{"compound": "Ba2H7Tc", "space_group": "Cm", "method": "HISS+SOC", "calculated smallest direct gap [eV]": 3.361, "hole mass (harmonic mean over directions) [m_e]": 4.587}
{"compound": "Hg2STe", "space_group": "P3m1", "method": "GAM", "remark": "without LO-TO splitting", "highest zone-center phonon frequency [cm⁻¹]": 230}
{"compound": "AlInWO6", "space_group": "P312", "system": "+2% biaxial strain in the (10-10) plane", "method": "r²SCAN+D3(BJ)", "calculated band gap [eV]": 2.67}
{"compound": "Au3Hf2Mg", "space_group": "P4/mmm", "method": "r2SCAN meta-GGA", "density of states within about 0.2 eV of the Fermi level [states/eV per atom]": 0.738}
{"compound": "AlAsIn2P2", "space_group": "I-4m2", "system": "biaxially strained by +0.8% in the (001) plane", "method": "PET-OMAD-S+D3(BJ) (machine-learned potential)", "energy relative to the unstrained cell [meV/atom]": 0.801, "mean in-plane stress, positive in tension [GPa]": 0.653}
{"compound": "CGe4Sn3", "space_group": "P3m1", "system": "pressure: 1.5 GPa", "method": "DFT (PBEsol)", "density of states within about 0.2 eV of the Fermi level [states/eV per atom]": 0.132}
{"compound": "Co3NiV2", "space_group": "Cmmm", "system": "pressure: 10 GPa", "method": "r2SCAN meta-GGA", "remark": "without LO-TO splitting", "highest zone-center phonon frequency [cm⁻¹]": 333}
{"compound": "Al5P4As", "space_group": "I-4m2", "method": "r2SCAN meta-GGA", "hole mass (harmonic mean over directions) [m_e]": 0.381}
{"compound": "S3SeTeZn5", "space_group": "Imm2", "method": "DFT-LDA", "calculated band gap [eV]": 1.06}
{"compound": "Ga2SeTe", "space_group": "R3m", "system": "biaxially strained by +3% in the (0001) plane", "method": "rev-vdW-DF2", "energy relative to the unstrained cell [meV/atom]": 11.77, "mean in-plane stress, positive in tension [GPa]": 2.310}
{"compound": "Hf3Sn2Zr", "space_group": "P-4m2", "method": "vdW-DF-cx", "density of states within about 0.2 eV of the Fermi level [states/eV per atom]": 0.682}
{"compound": "Fe3O4", "space_group": "Fd-3m", "system": "pressure: 5 GPa", "method": "r2SCAN meta-GGA", "remark": "doubtful", "volume [Å³ per atom]": 10.5, "measured": "Fe3O4 (Fd-3m) at ambient pressure: volume 10.58 Å³/atom (293 K, diffraction)"}
{"compound": "ScAgSe2", "space_group": "R3m", "system": "+3% uniaxial strain along [0001], other dimensions held", "method": "N12-SX", "calculated smallest direct gap [eV]": 2.146}
{"compound": "Al2As4BeSi", "space_group": "I-42m", "method": "HISS", "calculated band gap [eV]": 2.11}
{"compound": "LiS8", "space_group": "P-1", "method": "rVV10", "volume [Å³ per atom]": 21.5}
{"compound": "ClGeH3", "space_group": "Cmc21", "system": "pressure: 6 GPa", "method": "evGW@r²SCAN", "calculated band gap [eV]": 7.64}